DFT results

Q: What does GW (G₀W₀@PBE) give for InGaAlP3 in Cm, no. 8?
A: The calculated smallest direct gap is 2.230 eV.

Q: What does r2SCAN give for CaMgTi2P4 in P4/mmm?
A: The bulk modulus is 95 GPa.

Q: What does HSE06 give for a sheet of SnS (remark: doubtful)?
A: The ionization potential is 7.17 eV.

Task: estimate the SevenNet-0 (machine-learned potential) result for InScO3 in R-3c, no. 167.
Answer: elastic constant C44 52.14 GPa, Poisson's ratio (Hill average) 0.332, longitudinal speed of sound in a polycrystal 6.365 km/s, transverse speed of sound in a polycrystal 3.192 km/s and elastic Debye temperature 456.0 K

Task: estimate the PET-MAD-S 1.6 (machine-learned potential) result for WAs in P63mc, no. 186 (remark: doubtful: the cell is unstable against strain in DFT).
Answer: elastic constant C11 150.1 GPa, elastic constant C12 159.6 GPa, elastic constant C13 42.00 GPa, elastic constant C33 631.5 GPa and elastic constant C44 33.00 GPa

Q: What does rigid-ion Morse (force field) give for MnZn5O6 in P3m1, no. 156 (+3% [11-20] uniaxial strain)?
A: The energy relative to the unstrained cell is 2.907 meV/atom and the uniaxial stress, positive in tension is 2.521 GPa.

Task: estimate the PBE result for Na3MnIn2 in Fd-3m, no. 227.
Answer: magnetic moment 0.62 μB/atom

Q: What does PBE0@PBE give for Y2NBr3 in Ibam (at 1.5 GPa)?
A: The calculated smallest direct gap is 5.048 eV.

Task: estimate the PBE result for a 2D sheet of CuBr (constrained to the CuI lattice).
Answer: lowest optical phonon at the zone centre (negative if imaginary) -36.54 cm⁻¹

Task: estimate the vdW-DF-C09 result for ordered W0.5Mo0.5O3 in Cmm2, no. 35 (remark: doubtful).
Answer: electron effective mass 0.40 m_e

As measured, Pd (Fm-3m) has a shear modulus of 48 GPa (polycrystal, 298 K), a Young's modulus of 124 GPa (in tension), a C11 of 221 GPa (fcc, single crystal) and a C12 of 173.5 GPa (single crystal).
Task: estimate the PBE result for fcc Pd.
Answer: density of states within about 0.2 eV of the Fermi level 2.245 states/eV per atom, mean Fermi velocity 2.794 10⁵ m/s, shear modulus (Hill average) 43.54 GPa, Young's modulus (Hill average) 120.3 GPa, elastic constant C11 202.2 GPa and elastic constant C12 153.3 GPa

Q: What does r2SCAN give for ordered Mg0.25Hg0.25Zn0.5Te in P-4m2, no. 115?
A: The volume is 31.5 Å³/atom.

Q: What does HSE06 give for KBiZr2O6 in Pmm2?
A: The calculated smallest direct gap is 4.622 eV.

Task: estimate the PBE result for rutile GeO2 (remark: doubtful).
Answer: energy relative to the C2221 structure -60.97 meV/atom

Task: estimate the LDA result for ScCu2InO4 in C2/m (-2% biaxial strain in the (001) plane).
Answer: volume 12.6 Å³/atom

Q: What does PBEsol give for NaAgIn2S4 in C2/m, no. 12?
A: The shortest distance from Na to its first shell of neighbours is 2.796 Å and the longest distance from Na to its first shell of neighbours is 2.869 Å.

Q: What does PET-MAD-S 1.6 (machine-learned potential) give for ordered SnHf0.5Ti0.5O3 in Amm2, no. 38 (-2.4% [001] uniaxial strain)?
A: The volume is 13.4 Å³/atom.

When ZnTe (F-43m) is measured, the band gap is 2.3 eV (300 K).
Q: What does PBE0@PBE give for ZnTe in F-43m, no. 216?
A: The calculated band gap is 2.61 eV.

Task: estimate the PBEsol result for Ga2AlNP2 in P3m1, no. 156.
Answer: formation energy -0.30 eV/atom

Task: estimate the rSCAN result for ScAlO3 in R3c, no. 161 (remark: doubtful: it includes the strain energy of another functional's geometry).
Answer: formation energy -3.60 eV/atom

Experiment gives CaTiO3 (Pm-3m) a = 3.81 Å (E2_1 (perovskite type), listed as cubic, diffraction). Experiment gives CaTiO3 (Pnma) a density of 3.98 g/cm³ (298 K).
Task: estimate the PBE result for cubic CaTiO3.
Answer: density 3.858 g/cm³, mean distance to the nearest neighbour 2.102 Å, lattice constant a 3.882 Å and mean distance from the Ca site to its 12 nearest neighbours 2.745 Å

When Bi2O3 (phase not stated) is measured, the band gap is 2.8 eV (300 K, direct).
Q: What does PBEsol give for Bi2O3 in R-3c, no. 167?
A: The calculated band gap is 2.09 eV.

Task: estimate the PET-OMat-S (machine-learned potential) result for Zn4As2S in P4/mmm, no. 123.
Answer: elastic constant C11 107.3 GPa, elastic constant C12 23.01 GPa, elastic constant C13 28.14 GPa, elastic constant C33 119.7 GPa and elastic constant C44 27.48 GPa

Task: estimate the r2SCAN result for YAlN2 in I41/amd, no. 141 (remark: without LO-TO splitting).
Answer: highest zone-center phonon 659 cm-1

Q: What does r2SCAN give for ordered ReS0.5Se0.25Te1.25 in P3m1, no. 156?
A: The density of states within about 0.4 eV of the Fermi level is 0.763 states/eV per atom.

Task: estimate the PBE result for Pt2Si in P63/mmc, no. 194 (at a pressure of 12 GPa) (remark: doubtful).
Answer: lattice constant c 5.956 Å

Q: What does PBE give for Li2AlBZrO6 in R3m, no. 160?
A: The hole mass (harmonic mean over directions) is 1.778 m_e.

Task: estimate the r2SCAN result for ZnSiN2 in R-3m.
Answer: volume 8.6 Å³/atom

Task: estimate the PBE result for MnS in Cmc21, no. 36 (-1.5% [100] uniaxial strain).
Answer: magnetic moment 0.00 μB/atom

Q: What does revPBE+D3 give for SrSnO3 in Imma, no. 74 (biaxially strained by -4.5% in the (001) plane)?
A: The lowest optical phonon at the zone centre (negative if imaginary) is 95.42 cm⁻¹.

Task: estimate the r2SCAN result for HfGeO4 in C2/m, no. 12 (remark: doubtful: it includes the strain energy of another functional's geometry).
Answer: formation energy -2.70 eV/atom

In experiments on Mg0.5Zn0.5O (alloy, P63mc), the band gap is 4.5 eV (film).
Q: What does vdW-DF-cx give for ordered Mg0.5Zn0.5O in R-3m, no. 166?
A: The calculated band gap is 2.59 eV.